First-principles data

With r²SCANh, we obtain for the beryllium tungsten nitride BeWN2 (Pbca) a volume of 9 Å³ per atom.
Calculations on the ruthenium rhenium oxide RuReO6 (R-3) with DFT-r2SCAN yield a volume of 12 Å³ per atom.
Calculations on Li2BaSiSe4 (Ama2) with HSEsol yield a volume of 25 Å³ per atom.
Calculations on scheelite-type EuVO4 with DFT-r2SCAN yield a volume of 12 Å³ per atom.
With HSEsol, we obtain for enargite Cu3AsS4 a volume of 18 Å³ per atom. When it is measured, the volume is 18.37 Å³/atom (diffraction).
Calculations on TlC19F5 (P3) with r²SCAN+rVV10 yield a volume of 11 Å³ per atom.
Calculations on the gold thallium telluride Au3Tl2Te2 (R-3m) with r²SCAN+rVV10 yield a volume of 27 Å³ per atom.
With DFT-r2SCAN, we obtain for half-Heusler LiAlSn a volume of 22 Å³ per atom.
Calculations on the copper vanadium oxide Cu5V2O10 (C2/m) with DFT-r2SCAN yield a volume of 17 Å³ per atom. In the lab, Cu5V2O10 (P21/c) shows a volume of 11.50 Å³/atom (diffraction).
Calculations on the copper scandium sulfide CuScS2 (R3m) with DFT-r2SCAN yield a volume of 19 Å³ per atom. In the lab, CuScS2 (P3m1) shows a volume of 18.40 Å³/atom (diffraction).
Calculations on the sodium barium telluride Na2Ba2Te3 (R-3m) with DFT-PBE yield a volume of 39 Å³ per atom.
Calculations on TlAg3Te2 (P-1) with r²SCAN+rVV10 yield a volume of 26 Å³ per atom.